Calculated properties

Crystal & Space group & Functional & Mean atomic volume [A^3/atom] & experimental value \\
\hline
CdHg$_{3}$Se$_{2}$Te$_{2}$ & R3m & Stillinger-Weber (force field) & 30.8 & - \\
Fe$_{9}$TiVW & R3m & PET-OMat-S (machine-learned potential) & 11.5 & - \\
Cd$_{4}$S$_{2}$Te$_{3}$Zn & Cm & r2SCAN meta-GGA & 29.5 & - \\
Ag$_{4}$AlAu$_{5}$ & P4/mmm & DFT (PBEsol) & 16.6 & - \\
Al$_{2}$As$_{2}$BInSb$_{2}$ & P2 & r2SCAN meta-GGA & 24.5 & - \\
Co$_{2}$Fe$_{9}$Mo$_{3}$ & Amm2 & MACE-MPA-0 (machine-learned potential) & 12.4 & - \\
MgRh$_{4}$Sb$_{2}$Y & R-3m & DFT (PBEsol) & 17.0 & - \\
Zr3Ni4Ge2Si2 & Immm & GAM & 14.3 & - \\
ordered Co$_{2}$Si$_{0.75}$Ge$_{0.25}$ & Pm & SevenNet-l3i5 (machine-learned potential) & 10.9 & - \\
Rb10CuAuO4Te2 & I4/mmm & DFT (PBEsol) & 32.6 & - \\
AsP$_{6}$Sb & Pm & rev-vdW-DF2 & 21.0 & - \\
Rb2KCu3AsP & R3m & PET-OMAD-S (machine-learned potential) & 25.2 & - \\
GeSi$_{2}$ & Pmna & MACE-MPA-0 (machine-learned potential) & 21.3 & - \\
GdInPd & P-62m & DFT (PBEsol) & 21.5 & - \\
Ir$_{8}$Ni$_{2}$V & C2/m & PET-OMat-S (machine-learned potential) & 13.8 & - \\
InN$_{4}$Zr$_{5}$ & C2/m & DFT (PBEsol) & 14.5 & - \\
CuInSe$_{3}$Sr & P2$_{1}$/m & HSE06 hybrid DFT & 24.6 & - \\
CuSi2P3 & Cm & SOGGA & 17.5 & - \\
ordered W$_{0.5}$Mo$_{0.5}$ & Cmme & EAM (force field) & 15.8 & - \\
AsAuO$_{6}$Sr$_{2}$ & C2/m & MACE-MPA-0 (machine-learned potential) & 13.8 & - \\
D019 Fe$_{3}$Ge & P6$_{3}$/mmc & r2SCAN meta-GGA & 12.2 & volume = 12.21 Å³/atom (diffraction) \\
Gd2Co2BC3 & P1 & PET-OMat-S (machine-learned potential) & 12.8 & - \\
AuCu$_{6}$Sn & P-6m2 & PET-MAD-S 1.6 (machine-learned potential) & 13.6 & - \\
PtRu$_{2}$Si$_{6}$Zr$_{6}$ & Immm & DFT (PBEsol) & 16.5 & - \\